First-principles data

compound; symmetry; case; theory; volume [Å³/atom]; experiment
Cu6Sn; R-3m; -; SevenNet-0 (machine-learned potential); 13.4; -
NaGaS2; No. 122; -; PET-OMAD-S (machine-learned potential); 22.6; -
C2H6Hg; No. 14; -; r2SCAN+rVV10; 10.3; -
MoReS4; Pmmn; -; HSE06+D3(BJ); 16.5; -
NbIr; No. 123; -; mBEEF; 15.4; volume = 15.68 Å³/atom (diffraction)
Au4MnSe4; No. 121; -; DFT-r2SCAN; 23.8; -
ZrTi2PtSi4; No. 6; (001) biaxial strain, ε = +1.6%; DFT-r2SCAN; 16.2; -
EuOBr; No. 166; -; DFT-PBEsol; 21.7; EuOBr (P4/nmm): volume = 20.57 Å³/atom (diffraction)